DFT results

When Al3Cu3SeS5 (P31m) (in the Sc3Cu3SeS5 lattice) is calculated with HISS, the calculated direct band gap is 2.758 eV and the m_h* (harmonic average over directions) is 0.868 m₀. We ran MACE-MPA-0 (machine-learned potential) on Sc4Ni6SnGe3 (Pm) (under 4.5 GPa pressure) and found that its average volume per atom is 15.0 Å3/atom. We ran DFT (PBEsol) on FeIr8 (I4/mmm) and found that its average volume per atom is 13.7 Å3/atom. We ran evGW@r2SCAN on ZrMoWO8 (Cm) (at 3 GPa) and found that its calculated band gap E_g is 5.46 eV. We ran HSE06+D3(BJ) on TeSe3O8 (Pm) (uniaxial strain ∥ [010]: +2%) and found that its calculated band gap E_g is 4.69 eV. When an atomically thin sheet of Ga4TeSeS2 (uniaxial strain ε_xx = +0.75%, x ∥ shortest lattice vector) is calculated with MS2, the calculated direct band gap is 1.844 eV. We ran DFT (PBEsol) on Na2SeO4 (Cmcm) (+1.5% [010] uniaxial strain, lateral dimensions fixed) and found that its m_h* (harmonic average over directions) is 3.269 m₀, its E(ε) − E(0) is 0.484 meV/atom and its longitudinal stress in uniaxial tension (+) or compression (−) is 1.066 GPa. When WV3O8 (Immm) is calculated with DFT (PBEsol), the magnetization M is 0.38 Bohr magnetons per atom. When an atomically thin sheet of AmOBr (under an in-plane biaxial strain of +2.25%) is calculated with DFT (PBEsol) (remark: without LO-TO splitting), the ω_max(Γ) is 447 1/cm. When MoSnS2Se2 (C2/m) is calculated with PBEsol+DMFT, the largest long-lived d-shell local moment in the paramagnetic state is 0.397 Bohr magnetons, the largest instantaneous d-electron local moment is 1.876 Bohr magnetons and the quasiparticle mass enhancement 1/Z is 1.204. When Nb3WPt8 (Immm) is calculated with DFT (PBEsol), the formation energy from the elements is -0.57 eV/atom. We ran DFT (PBEsol) on ScSn2TaO6 (Fm-3m) and found that its m_h* (harmonic average over directions) is 0.372 m₀ and its median energy of optical transitions is 5.035 eV. When Sc4P2Se3 (C2/m) is calculated with hybrid DFT (HSE06), the formation energy from the elements is -1.66 eV/atom. When Hf4Zr2FeAs2 (Amm2) (uniaxial strain ∥ [010]: -3%) is calculated with hybrid DFT (HSE06), the average volume per atom is 18.6 Å3/atom. We ran hybrid DFT (HSE06) on KTlCl4 (I41/a) and found that its lattice constant a is 7.021 Å, its c-axis lattice parameter is 15.70 Å, its crystallographic density D_x is 3.305 g cm⁻³, its average distance from each atom to its closest neighbor is 2.581 Å, its minimum first-shell coordination distance d_min of Cl is 2.446 Å and its longest Cl bond length in the first coordination shell is 2.446 Å. Experimentally, it has a = 6.892, c = 15.327 Å (diffraction). When KMnCl3 (Pm-3m) (at 4 GPa) is calculated with PBEsol+DMFT, the largest long-lived d-shell local moment in the paramagnetic state is 4.815 Bohr magnetons and the largest instantaneous d-electron local moment is 4.833 Bohr magnetons. When TaZrSTe3 (P3m1) is calculated with rev-vdW-DF2, the K_0 is 35 GPa. We ran r2SCAN+D3(BJ) on PtNb2Se6 (C2/m) (+1.6% equibiaxial strain in (010)) and found that its electronic density of states near the Fermi level (within about 0.2 eV) is 0.173 states/eV per atom, its E(ε) − E(0) is 3.422 meV/atom and its direction-averaged in-plane stress σ_ip (positive for tension) is 1.635 GPa. When VSn (P213) is calculated with DFT (LDA), the electronic density of states near the Fermi level (within about 0.2 eV) is 0.698 states/eV per atom. When Sc9Al3N2 (P-3m1) (at 4 GPa) is calculated with revTPSS (remark: doubtful: the average over energy may be far from the value at the Fermi level itself, and can even change the other way), the electronic density of states near the Fermi level (within about 0.4 eV) is 0.751 states/eV per atom. When Sr3Ag2Zn2Sb4 (P-3m1) is calculated with DFT (PBEsol), the formation energy from the elements is -0.62 eV/atom. We ran DFT (PBEsol) on RbBaHgBi (F-43m) and found that its m_e* is 0.16 m₀. We ran DFT (r2SCAN) on Ti2WMoC4 (C2/m) and found that its formation energy from the elements is -0.58 eV/atom. We ran EAM (force field) on TaTiCo6 (Pmm2) (-2% equibiaxial strain in (001)) and found that its average volume per atom is 12.2 Å3/atom.